Calculated properties

PET-MAD-S 1.6+D3(BJ) (machine-learned potential) run on Sn5GeN8 (Pm, no. 6) finished: average volume per atom = 16 Å³ per atom
CHGNet 0.3.0 (machine-learned potential) run on SrCu2O3 (Cmmm, no. 65) finished: average volume per atom = 14 Å³ per atom
PET-OMat-S (machine-learned potential) run on InGa2N3 (Cmc21, no. 36) finished: average volume per atom = 13 Å³ per atom
PBE run on 2H delafossite CuGaO2 finished: average volume per atom = 11 Å³ per atom; vs measured: CuGaO2 (R-3m): volume = 11.32 Å³/atom (diffraction)
PET-OMAD-S (machine-learned potential) run on zinc-blende SnC (F-43m) finished: average volume per atom = 16 Å³ per atom
PET-MAD-S 1.6 (machine-learned potential) run on Ga3Al2Sb5 (R3m, no. 160) finished: average volume per atom = 29 Å³ per atom
PBE run on β-Bi2Pd finished: average volume per atom = 25 Å³ per atom; vs measured: volume = 24.46 Å³/atom (diffraction)
rev-vdW-DF2 run on SnSTe (P3m1, no. 156) finished: average volume per atom = 27 Å³ per atom
MACE-MPA-0+D3(BJ) (machine-learned potential) run on half-Heusler TiCoAs finished: average volume per atom = 15 Å³ per atom
SevenNet-l3i5 (machine-learned potential) run on Hf2Sn2S5O3 (Cm) finished: average volume per atom = 19 Å³ per atom
PET-OMAD-S (machine-learned potential) run on PtAgCu2 (Pmm2, no. 25) finished: average volume per atom = 14 Å³ per atom
PBEsol run on C54-TiSi2 finished: average volume per atom = 14 Å³ per atom; vs measured: volume = 14.14 Å³/atom (diffraction)
MACE-MPA-0 (machine-learned potential) run on TiBiAl2O6 (R3, no. 146) finished: average volume per atom = 11 Å³ per atom